{"formula": "InBPSb", "sg": "R3m", "xc": "GGA-PBEsol", "volume per atom [Å³ per atom]": 21.5}
{"formula": "Hf2RuCu", "sg": "Fm-3m", "xc": "r²SCAN", "ΔE_f [eV per atom]": -0.43}
{"formula": "Ga3NPSb", "sg": "P3m1", "case": "at 2 gigapascals", "xc": "MACE-MPA-0 (machine-learned potential)", "volume per atom [Å³ per atom]": 19.5}
{"formula": "Mg3Cu3S4Te2", "sg": "P3m1", "case": "at 2 gigapascals", "xc": "GGA-PBEsol", "remark": "without LO-TO splitting", "highest-frequency Γ mode without LO–TO splitting [1/cm]": 418}
{"formula": "BeCdSn2As4", "sg": "I-42m", "xc": "MACE-MPA-0 (machine-learned potential)", "elastic tensor component C44 [GPa]": 30.86, "ν_VRH": 0.331, "longitudinal sound velocity v_l (polycrystalline) [km/s]": 4.054, "S-wave velocity of the polycrystalline material [km/s]": 2.037, "Debye characteristic temperature from elastic data [K]": 230.3}
{"formula": "3R-molybdenum(IV) telluride", "case": "-1.5% isotropic strain within the (0001) plane", "measured": "unstrained MoTe2 (P63/mmc): volume 24.96 Å³/atom (diffraction)", "xc": "rev-vdW-DF2", "volume per atom [Å³ per atom]": 25.3}
{"formula": "Ti4CSb2P", "sg": "P-3m1", "xc": "DFT-LDA", "volume per atom [Å³ per atom]": 15.7}
{"formula": "YSc5AlN7", "sg": "R3m", "case": "-2% strain applied along the [1-100] axis", "xc": "r²SCAN", "lowest optical phonon frequency at Γ (imaginary shown as negative) [1/cm]": 86.64}
{"formula": "BaMnAs", "sg": "P4/nmm", "xc": "HSE06+D3(BJ)", "remark": "doubtful: it relaxed to a cell whose proportions differ from the given one's by over 8%", "volume per atom [Å³ per atom]": 28.5}
{"formula": "In3GaTe2Se2", "sg": "R3m", "case": "+2.25% shear strain between [1-100] and [11-20]", "xc": "r2SCAN+D3(BJ)", "lowest optical phonon frequency at Γ (imaginary shown as negative) [1/cm]": 17.11}
{"formula": "ordered AuIn0.5Al1.5", "sg": "P-4m2", "xc": "GGA-PBEsol", "ρ(300 K) [uOhm cm]": 6.8}
{"formula": "GaAlPAs", "sg": "R3m", "xc": "PET-MAD-S 1.6+D3(BJ) (machine-learned potential)", "lowest optical phonon frequency at Γ (imaginary shown as negative) [1/cm]": 73.79}
{"formula": "Ti3Mn3IrRh2Sn3", "sg": "Imm2", "xc": "GGA-PBEsol", "volume per atom [Å³ per atom]": 14.5}
{"formula": "LaBiO4", "sg": "C2/c", "xc": "DD-r2SCANH", "calculated lowest direct bandgap [eV]": 3.028}
{"formula": "V3SnC2", "sg": "P6_3/mmc", "xc": "HSE", "ΔE_f [eV per atom]": -0.46}
{"formula": "LuNi4Au", "sg": "F-43m", "xc": "r2SCAN-L", "calculated bandgap energy [eV]": 0.00}